* cubic Hf1 In1 (Pm-3m, cubic): vdW-DF-cx (remark: without LO-TO splitting) maximum zone-center phonon frequency (no LO-TO splitting) 150 cm⁻¹
* orthorhombic O6 Pb1 Sn1 Ti2 (Pmm2, orthorhombic): PBEsol magnetic moment per atom 0.06 μB/atom
* HfZr5N6 (P2/m), +2.4% biaxial strain in the (001) plane: PBEsol maximum distance from Zr to its first-shell neighbors 2.325 Å, lattice strain perpendicular to the (001) planes -1.948 %
* monoclinic As2 Ba1 Ga2 (P2_1/c, monoclinic), +2.4% (001) biaxial strain, out-of-plane dimension fixed: PBE average nearest-neighbor distance ⟨dNN⟩ 2.727 Å, shortest As–neighbor distance in the first coordination shell 2.567 Å, maximum distance from As to its first-shell neighbors 2.638 Å
* rhombohedral ordered K0.5Li0.5BiO3 (R32, rhombohedral), ε_[1-100] = -3%, uniaxial: HSE06@PBE theoretical direct gap Eg,dir 0.863 eV
* trigonal C1 Ge2 Si2 Ta1 (P3m1, trigonal), at 12 gigapascals: r2SCAN (remark: doubtful: the cells may differ in a second way, such as a distortion that only some of them made, so their differences needn't come from the stated change) density of states N(E) averaged over approximately EF ± 0.2 eV 0.275 states/eV per atom
* wurtzite beryllia, biaxially strained by -0.5% in the (0001) plane: PBEsol V/N 6.8 A^3/atom; vs experimental value: unstrained BeO (P63mc): volume = 6.90 Å³/atom (diffraction)
* TiMoCo3Al3 (R-3m): MACE-MPA-0 (machine-learned potential) V/N 13.2 A^3/atom
* orthorhombic Ag1 Au1 In8 (C222, orthorhombic): MACE-MPA-0 (machine-learned potential) formation energy per atom -0.06 eV atom⁻¹
* Sb2 Sn1 Te4, 2D form, biaxially strained in plane by +0.8%: HSE06 theoretical direct gap Eg,dir 1.031 eV
* trigonal ordered BeHg0.5Zn1.5S3 (P3m1, trigonal): r2SCAN mh* (harmonic average over directions) 0.631 mₑ
* MnFeNi6 (P4/mmm), +2.4% biaxial strain in the (110) plane: PBEsol density of states N(E) averaged over approximately EF ± 0.2 eV 0.756 states/eV per atom, spin polarization near EF -38.28 %, max. atomic spin moment ms 3.276 μ_B, strain energy Es 15.88 meV atom⁻¹, average of the two in-plane principal stresses (tension taken as positive) 9.572 GPa